Calculated properties

Formula & Space group & Case & Theory & Remark & Result & expt. \\
\hline
Hg$_{3}$Zn$_{4}$Te$_{7}$ & P1 & point defect In$_\text{Zn}$ (site 2 of 4), substituted fraction x = 1/8 & r2SCAN & doubtful & substitution energy 0.9 eV & - \\
Sn2ZnO3 & Pmmn & sheet, 1 layer & r2SCAN+D3(BJ) & - & formation energy -1.2 eV per atom & - \\
PtNi$_{3}$Si$_{4}$(010) surface & P2$_{1}$/m & 8.5 Å thick film & HSE06 & - & calculated band gap 0.0 eV & - \\
ordered Sn$_{0.125}$Ge$_{0.875}$ & P$\bar{4}$m2 & neutral point defect Va$_\text{Sn}$, Ge-rich limit, 32-atom supercell & r2SCAN & - & formation energy 2.8 eV & - \\
tricobalt boride (Co$_{3}$B) & Pnma & (100) slab, 10.2 Å thick film & r2SCAN+rVV10 & - & work function 4.6 eV & - \\
fergusonite lanthanum niobate & - & - & GW (G0W0@HSE06) & doubtful: this method may have relaxed the cell to another structure than the given one & calculated widest gap near the Fermi level 6.346 eV; calculated gap between filled and empty levels 6.346 eV & band gap 4.35 eV (monoclinic fergusonite, powder, UV-vis diffuse reflectance) \\
MgCu$_{2}$SiS$_{4}$ & Pmn2$_{1}$ & point defect Mo$_\text{Si}$, substituted fraction x = 1/4 & r2SCAN & - & net spin moment of the cell 2 μB & - \\
TiMo$_{3}$ & Cmmm & - & PET-OMAD-S (machine-learned potential) & - & formation energy -0.1 eV per atom & - \\
stannite Cu$_{2}$ZnSiTe$_{4}$ & - & point defect Re$_\text{Cu}$, substituted fraction x = 1/10 & PBEsol+SOC & doubtful: the moment doesn't fit the electron count, so bands are partly filled on this k-mesh & net spin moment of the cell 1.462 μB; largest spin moment on one atom 0.698 μB; largest orbital moment on one atom, in size 0.104 μB & - \\
Rb$_{2}$PdP$_{2}$ & Cmcm & neutral point defect P$_\text{i}$, simulation box of 30 atoms & PBEsol & doubtful & calculated widest gap near the Fermi level 0.339 eV & - \\
Sc$_{5}$Si$_{3}$ & P6$_{3}$/mcm & point defect Bi$_\text{Sc}$ (8-fold site), 10% Bi-doped & AM05 & - & density of states within about 0.4 eV of the Fermi level 0.723 states/eV per atom & - \\
NbW$_{3}$S$_{7}$Se & Cm & - & GFN1-xTB (tight binding) & - & density of states within about 0.4 eV of the Fermi level 0.398 states/eV per atom & - \\
MgZn$_{2}$Te$_{3}$(010) surface & Cc & 6.6 Å thick film & PBEsol & - & surface energy 0.4 J/m² & - \\
Zr2O & P312 & - & HISS & - & density of states within about 0.4 eV of the Fermi level 0.292 states/eV per atom & - \\
MgGeSbAs & I212121 & - & PBEsol & - & energy of mixing from MgGeAs2 and MgGeSb2 in the I-42d structure 18.94 meV/atom & - \\
ordered ZnS$_{0.5}$Se$_{0.5}$ & Cm & point defect Cl$_\text{S}$ (site 1 of 3), substituted fraction x = 1/9 & HSE06 & - & calculated widest gap near the Fermi level 2.068 eV; calculated gap between filled and empty levels 0.000 eV & - \\
LaZnAl2Si & I4mm & Hf substituting for La, 1 in 9 & r2SCAN & - & lattice constant a 4.212 Å; lattice constant c 10.74 Å; mean distance from the doped site to its 16 nearest neighbours 3.262 Å; change in volume per atom -1.783 % & - \\
Cd2Zn2Se3Te & C2 & Bi substituting for Te, 1 in 4 & LDA & doubtful & net spin moment of the cell 0.211 μB; largest spin moment on one atom 0.105 μB & - \\
Mg4Pd2GaAl & P-6m2 & (11-20) surface, 6.6 Å film & r2SCAN & - & mean distance to the nearest neighbour 2.646 Å; distance between the film's outermost nuclei 4.749 Å; shortest distance between two atoms 2.416 Å & - \\
La2PtPdP2 & P-6m2 & Se substituting for P (next to 3 Pd), 1 in 8 & PET-OMat-S (machine-learned potential) & - & substitution energy -0.1 eV & - \\
MnPd$_{3}$Ga$_{2}$(110) surface & P4/mmm & 8.9 Å thick film & PBEsol & - & magnetic moment 0.7 μB per atom & - \\
AgCrTe$_{2}$(10$\bar{1}$0) surface & R$\bar{3}$m & 3.4 Å thick film & HSE06 & - & calculated band gap 0.0 eV & - \\
Sr$_{4}$PdZn$_{3}$ & Pmm2 & neutral point defect Va$_\text{Sr}$ (next to 2 Pd and 4 Zn), simulation box of 32 atoms & r2SCAN & - & density of states within about 0.4 eV of the Fermi level 0.641 states/eV per atom & - \\
ordered Ge$_{0.875}$Si$_{0.125}$ & P$\bar{4}$m2 & neutral point defect Va$_\text{Ge}$ (site 3 of 4), simulation box of 32 atoms & r2SCAN & - & mean outward shift of the defect site's first shell of neighbours -0.237 Å; largest shift of a host atom 0.250 Å & - \\